DFT results

SCAN predicts that Heusler MnCo2Si (Fm-3m) (+0.8% biaxial strain in the (001) plane) has a magnetic moment of 1.25 μ_B/atom. Experiment gives unstrained MnCo2Si (Fm-3m) a saturation moment per atom of 1.225 μB.

DFT (r2SCAN) gives Ni2FeCo (I-4m2) a magnetic moment of 1.52 μ_B/atom.

hybrid DFT (HSE06) gives Al3 Co1 Ni2 Ru2 (No. 160) (+1% [1-100] uniaxial strain) (remark: doubtful: the cells may be in different spin or electronic states, so their differences needn't come from the stated change) a magnetic moment of 0.42 μ_B/atom.

r2SCAN-L predicts that Mo2 Nb1 O6 Ti1 (No. 146) (keeping the TiVMo2O6 lattice) has a magnetic moment of 0.29 μ_B/atom.

hybrid DFT (HSE06) predicts that Ba3 Ni2 O12 Sb2 Sr1 (No. 115) (keeping the Ba3SrNi2Bi2O12 lattice) has a magnetic moment of 0.10 μ_B/atom.

DFT (LDA) gives C10H2CuF12O4 (P-1) (at 4 GPa) a magnetic moment of 0.03 μ_B/atom.

HSE12 predicts that Li2 Te3 U1 (No. 12) has a magnetic moment of 0.33 μ_B/atom.

DFT (r2SCAN) predicts that Bi1 Fe1 O6 Tl2 (No. 1) (up-up-down spin configuration) has a magnetic moment of 0.17 μ_B/atom.

HSEsol predicts that Cr1 Mn1 O8 Sb2 (No. 65) has a magnetic moment of 0.58 μ_B/atom.

OFR2 gives Au2 Ge2 Np1 (No. 139) (remark: not the ground state) a magnetic moment of 0.80 μ_B/atom.

DFT (LDA) gives Bi1 Ca2 Fe1 O6 (No. 12) (remark: not the ground state) a magnetic moment of 0.29 μ_B/atom.

hybrid DFT (HSE06) gives Chevrel-phase NpMo6Se8 (+1.5% biaxial strain in (0001), no Poisson relaxation) a magnetic moment of 0.20 μ_B/atom.